Simulation summary

[DFT-PBEsol] (110) CoAl3 surface (#123), 7.8 Å film (remark: doubtful): density of states within about 0.2 eV of the Fermi level = 0.707 states/eV per atom
[DFT-PBEsol] (110) zinc-blende gallium phosphide surface (#216), 5.8 Å film: electron affinity = 5.1 eV [measured: electron affinity 3.74 eV ((110) face, photoemission ionisation energy less the band gap)]
[DFT-r2SCAN] β-Sn3N4 (P63/m): elastic constant C44 = 35.86 GPa
[DFT-PBEsol] (11-20) ZnSiSb2 surface (#160), 4.3 Å film: theoretical smallest direct gap = 0.728 eV
[PBE+D3(BJ)] ScSbSe2Te (#160): bulk modulus = 43 GPa
[optB88-vdW] WHfSe4 (#8), ultrathin sheet, 1 layer: cleavage energy = 0.4 J/m²
[PET-OMat-S+D3(BJ) (machine-learned potential)] Sb4Se3Te3 (C2/m): bulk modulus = 39 GPa
[DFT-r2SCAN] AsSbSeTe2 (#160), ultrathin sheet, 3 layers (remark: doubtful): ionization potential = 4.7 eV